## 1T-FeI2
r2SCAN+rVV10 results
V/N: 32 A^3/atom

## Li6Mg in R-3
r2SCAN+rVV10 results
V/N: 21 A^3/atom

## AsO4V in Pbcn
r2SCAN+rVV10 results
V/N: 12 A^3/atom

## O3Pb2Rb2 in I2_13
r2SCAN results
V/N: 24 A^3/atom

## LaOF in F-43m
HSE06 results
V/N: 16 A^3/atom
experiment: LaOF (R-3m): volume = 15.96 Å³/atom (diffraction)

## Cu3O6Sc in C2/m
r2SCAN results
V/N: 12 A^3/atom

## NdSbSe in Pnma
r2SCAN results
V/N: 27 A^3/atom

## MgO3Sb in R3
r2SCAN results
V/N: 12 A^3/atom

## HfN4Sc4Si in R-3m
r2SCAN results
V/N: 13 A^3/atom

## Bi3Te4 in R-3m
r2SCAN+rVV10 results
V/N: 34 A^3/atom

## Al13La16 in P-62m
r2SCAN results
V/N: 28 A^3/atom
experiment: volume = 28.16 Å³/atom (diffraction)

## LiPd in P-6m2
r2SCAN results
V/N: 14 A^3/atom
experiment: volume = 13.85 Å³/atom (diffraction)

## GaNi2Sc in P6_3/mmc
r2SCAN results
V/N: 14 A^3/atom
experiment: GaNi2Sc (Fm-3m): volume = 13.67 Å³/atom (diffraction)

## Hf3N4Sc in Pm-3m
r2SCAN results
V/N: 11 A^3/atom

## InO4Ru in P2_1/c
r2SCAN+rVV10 results
V/N: 12 A^3/atom

## C2LuNb in R-3m
r2SCAN results
V/N: 13 A^3/atom

## Ba3Fe3Ge2NbO14 in P321
r2SCAN+U results
V/N: 15 A^3/atom

## Ag2Ca2Hg in C2/m
r2SCAN+rVV10 results
V/N: 24 A^3/atom

## MnNi12Sb3 in P4/mmm
r2SCAN results
V/N: 12 A^3/atom

## BiSb3Te6 in Cm
r2SCAN+rVV10 results
V/N: 33 A^3/atom

## Ti4Hg2N in Fd-3m, no spin
r2SCAN+rVV10 results
V/N: 15 A^3/atom

## FeMn4Sn3 in P-31m
r2SCAN results
V/N: 17 A^3/atom

## F5PbY in C2/c
r2SCAN results
V/N: 14 A^3/atom

## Pd3S2Sb2 in C2/m
r2SCAN results
V/N: 20 A^3/atom

## BaZn2 in Imma
r2SCAN+rVV10 results
V/N: 25 A^3/atom

## double perovskite Ba2InNbO6
HSE06 results
V/N: 14 A^3/atom

## IrNbSi in P-62m, spin-unpolarized
r2SCAN results
V/N: 15 A^3/atom
experiment: IrNbSi (Pnma): volume = 14.76 Å³/atom (diffraction)

## Co2CrAl in Fm-3m
r2SCAN results
V/N: 11 A^3/atom

## Ba2GaPd in R3m
rev-vdW-DF2 results
V/N: 37 A^3/atom

## GaInTe in P2_1/m
rev-vdW-DF2 results
V/N: 29 A^3/atom

## La3Zn2 in P4/mbm
r2SCAN results
V/N: 29 A^3/atom

## LiCdAsO4 in Cmcm
r2SCAN+rVV10 results
V/N: 12 A^3/atom